## AlCo in P-6m2, No. 187
MEAM (force field) results
volume: 13 Å³ per atom

## Mn2Fe3 in C2/m
MACE-MPA-0 (machine-learned potential) results
volume: 11 Å³ per atom

## ordered Mg0.25Cd0.75O in Pm-3m, No. 221
GGA-PBEsol results
volume: 12 Å³ per atom

## AgCuS in Cmcm, No. 63
PET-OMat-S (machine-learned potential) results
volume: 19 Å³ per atom
observed: volume = 18.00 Å³/atom (diffraction)

## ordered InP0.5As0.5 in P3m1, No. 156
GGA-PBEsol results
volume: 27 Å³ per atom

## Co2MoSi2V in Pmn2_1, No. 31
PET-OMat-S (machine-learned potential) results
volume: 12 Å³ per atom

## ordered Ba0.75Sr0.25Ag2As2 in I4/mmm, No. 139
PET-OMAD-S (machine-learned potential) results
volume: 22 Å³ per atom

## ordered Ga0.8Al0.2P in R3m, No. 160
PET-OMat-S (machine-learned potential) results
volume: 21 Å³ per atom